Computed values

## Na2Zr3O2N2 (space group P-3m1)
r²SCAN+rVV10 results
average volume per atom: 14 Å^3/atom

## LiScS2 (space group Pmmn)
r²SCAN+rVV10 results
average volume per atom: 18 Å^3/atom

## RbW2O6F (space group C2)
r²SCAN+rVV10 results
average volume per atom: 15 Å^3/atom

## HfGeTe (space group P4/nmm)
r²SCAN+rVV10 results
average volume per atom: 21 Å^3/atom
measured: volume = 21.22 Å³/atom (diffraction)

## RbCa2Mo2O8(OH)·H2O (space group P1)
DFT-HSE06 results
average volume per atom: 15 Å^3/atom

## RbAlTiO4 (space group Pna2_1)
DFT-r2SCAN results
average volume per atom: 17 Å^3/atom

## TlSr2Cr2OsO12 (space group C2/c)
DFT-r2SCAN results
average volume per atom: 15 Å^3/atom

## Pb7InTe8 (space group Fm-3m)
r²SCAN+rVV10 results
average volume per atom: 34 Å^3/atom

## NbIrPt6B (space group P4/mcc)
r²SCAN+rVV10 results
average volume per atom: 15 Å^3/atom

## Bi7Cu8TcO8Se8 (space group P4mm)
DFT-r2SCAN results
average volume per atom: 17 Å^3/atom

## Pd3Pt2Be4 (space group I4/mmm)
DFT-r2SCAN results
average volume per atom: 12 Å^3/atom

## Ta7Se2S (space group Cm)
r²SCAN+rVV10 results
average volume per atom: 18 Å^3/atom

## GdCu18In9Ga8O36 (space group P-3m1)
r²SCANh results
average volume per atom: 12 Å^3/atom

## MoSi2-type TaNi2
DFT-r2SCAN results
average volume per atom: 13 Å^3/atom
measured: volume = 13.11 Å³/atom (diffraction)

## Pb2ThO4 (space group R-3m)
DFT-r2SCAN results
average volume per atom: 19 Å^3/atom

## KNaNb2Te4 (space group P2_1/m)
r²SCAN+rVV10 results
average volume per atom: 27 Å^3/atom